Calculated properties

| formula | symmetry | system | functional | remark | result | measured |
|---|---|---|---|---|---|---|
| Hf5CdSi4 | Imma | far pair | HSE06 hybrid DFT | doubtful: it includes the strain energy of another functional's geometry | pair interaction energy (negative = attractive) 0.553 eV | - |
| Fe₉Al₇In₅ | P1 | - | HSE06 hybrid DFT | - | calculated Eg 0.00 eV | - |
| Mo₃S₂Se₄ | - | neutral Se vacancy (V_Se) (site 1 of 4) in a sheet, 27-atom supercell | HSE06 hybrid DFT | doubtful | valence band maximum below the vacuum level 5.77 eV | - |
| (001)-oriented Pt₂AuAg₈ surface | C2/m | 6.1 Å thick film | optB88-vdW | - | WF 4.86 eV | - |
| AgAlTe2 | Pmn21 | - | PET-OMat-S (machine-learned potential) | - | volume per atom 31.9 Å^3/atom | AgAlTe2 (I-42d): volume = 29.31 Å³/atom (diffraction) |
| V3S4 | C2/m | - | DFT-LDA | - | DOS within ~0.4 eV of EF 0.639 states/eV per atom; spin polarization near EF 14.61 %; largest local spin magnetic moment μ_spin 1.505 Bohr magnetons | - |
| HfTiGe₂O₈ | Cm | F substituting for O (F_O) (site 4 of 8), site fraction 1/24 | r2SCAN+rVV10 | - | ΔE_sub 0.18 eV | - |
| (110)-oriented SrCaAuAl surface | Amm2 | 6.2 Å thick film | HSE06 hybrid DFT | - | DOS within ~0.2 eV of EF 0.631 states/eV per atom | - |